DFT results

Task: estimate the HSE06+BSE result for monoclinic Na2TlInI4 in P2/m.
Answer: n(589 nm) with excitonic effects 2.503

Q: What does DFT (PBEsol) give for orthorhombic Ca2PdSi in Amm2?
A: The bulk resistivity at room temperature is 34.7 μΩ·cm.

Task: estimate the DFT (PBEsol) result for hexagonal NbNi2 in P6/mmm.
Answer: average volume per atom 12.7 Å³/atom

Q: What does DFT (r2SCAN) give for orthorhombic Zr6Cr3Ir2Pd in Cmmm (remark: without LO-TO splitting)?
A: The ω_max(Γ) is 226 cm^-1.

Task: estimate the PET-OMAD-S (machine-learned potential) result for Sr2PtTeO6 in C2/m.
Answer: average volume per atom 14.0 Å³/atom

Q: What does DFT (LDA) give for tetragonal Cu4BP in P4/mmm (on the lattice of Ni4BP)?
A: The N(E) within ~0.2 eV of EF is 0.362 states/eV per atom.

Task: estimate the hybrid DFT (HSE06) result for monoclinic SiSn in Cm.
Answer: theoretical band gap 0.00 eV

Q: What does rVV10 give for monoclinic TlGaSSe in C2/m (+3% uniaxial strain along [100], other dimensions held)?
A: The lowest Γ-point phonon frequency excluding acoustic modes (imaginary reported as negative) is 25.90 cm^-1.

Task: estimate the PET-MAD-S 1.6 (machine-learned potential) result for tetragonal YAgSe2 in P-42_1m.
Answer: GH 28.66 GPa, Young's modulus (Voigt–Reuss–Hill average) 73.32 GPa, elastic constant C11 89.95 GPa, elastic constant C12 39.20 GPa, elastic constant C13 39.84 GPa and elastic constant C33 80.97 GPa

Q: What does MS-PBEl give for tetragonal ScZrP in P4/nmm (on the lattice of ScTiP)?
A: The theoretical band gap is 0.00 eV.

Task: estimate the DFT (r2SCAN) result for orthorhombic GeSi2 in Imma (at 4 GPa).
Answer: unit-cell parameter a 3.844 Å, b lattice parameter 11.53 Å, unit cell dimension c 5.434 Å, D_calc 3.552 g/cm³, mean nearest-neighbour distance 2.338 Å and minimum first-shell distance around Ge 2.368 Å

Q: What does DFT (PBEsol) give for MgZr3Au2NiAl2 in Amm2?
A: The heat of formation is -0.58 eV atom⁻¹.

Task: estimate the r2SCAN+D3(BJ) result for BaAg2GeSSe3 in P1.
Answer: electron band mass 0.22 m0

Task: estimate the DFT (r2SCAN) result for monoclinic K3Sc3Se2STe3 in Cm (+0.8% uniaxial strain along [100]).
Answer: distance from scandium to the furthest atom in its first coordination sphere 2.970 Å and mean transverse strain ε_trans -0.197 %

Q: What does rVV10 give for monoclinic MgSbO2F in P2_1/m?
A: The lowest Γ-point phonon frequency excluding acoustic modes (imaginary reported as negative) is 86.82 cm^-1.

Task: estimate the PET-MAD-S 1.6+D3(BJ) (machine-learned potential) result for hexagonal ZnMoN2 in P6_3/mmc.
Answer: heat of formation -0.51 eV atom⁻¹

Task: estimate the DFT (r2SCAN) result for LaCoAl4Ge2 in R-3m.
Answer: average volume per atom 19.4 Å³/atom

Q: What does rSCAN give for rhombohedral Zn2Ga3AlO8 in R-3m (remark: doubtful: it includes the strain energy of another functional's geometry)?
A: The heat of formation is -2.24 eV atom⁻¹.

Task: estimate the DFT (r2SCAN) result for trigonal YHf2N3 in P-3m1 (+2% uniaxial strain along [0001], other dimensions held) (remark: without LO-TO splitting).
Answer: ω_max(Γ) 510 cm^-1

Q: What does PBEsol+DMFT give for trigonal LaMnAsO6 in P312?
A: The maximum long-time d-shell magnetic moment in the paramagnetic phase is 2.959 Bohr magnetons and the largest instantaneous d-shell magnetic moment is 3.160 Bohr magnetons.

Task: estimate the DD-RSH-CAM result for tetragonal K2GaH5 in P4/mmm.
Answer: theoretical band gap 3.43 eV

Q: What does DFT (PBEsol) give for tetragonal CaMg2NBi in P4/mmm?
A: The average volume per atom is 18.9 Å³/atom.

Q: What does DFT (PBEsol) give for tetragonal BeZn2CdSe4 in P-42m?
A: The electron band mass is 0.12 m0.

Task: estimate the DFT (PBEsol) result for Mg4N2ClI in R-3m.
Answer: lowest Γ-point phonon frequency excluding acoustic modes (imaginary reported as negative) 53.44 cm^-1

Task: estimate the DD-RSH-CAM result for orthorhombic boron monoselenide (BSe) in Fmm2.
Answer: theoretical band gap 3.17 eV

Task: estimate the DFT (PBEsol) result for trigonal BaSr2S3 in P-3m1.
Answer: heat of formation -2.18 eV atom⁻¹

Q: What does DFT (PBEsol) give for RbTaSI2Cl2 in C2?
A: The heat of formation is -1.25 eV atom⁻¹.

Task: estimate the SOGGA result for orthorhombic Ba2Zn4Bi3P in C222 (remark: doubtful).
Answer: N(E) within ~0.2 eV of EF 0.232 states/eV per atom

Q: What does DFT (PBEsol) give for tetragonal Pt2AuZn3 in P4/mmm (at 3 GPa) (remark: without LO-TO splitting)?
A: The ω_max(Γ) is 221 cm^-1.

Task: estimate the DFT (r2SCAN) result for Hf3Au6Zn2Ga in Immm.
Answer: heat of formation -0.45 eV atom⁻¹

Task: estimate the DFT (PBEsol) result for trigonal Zr3NbGa2C2 in P3m1 (on the lattice of Zr3NbAl2C2).
Answer: bulk resistivity at room temperature 44.9 μΩ·cm

In the lab, unstrained Mg3N2 (Ia-3) shows a band gap of 2.8 eV.
Q: What does hybrid DFT (HSE06) give for rhombohedral magnesium nitride (Mg3N2) in R-3c (+1% uniaxial strain along [0001], other dimensions held)?
A: The theoretical band gap is 2.27 eV.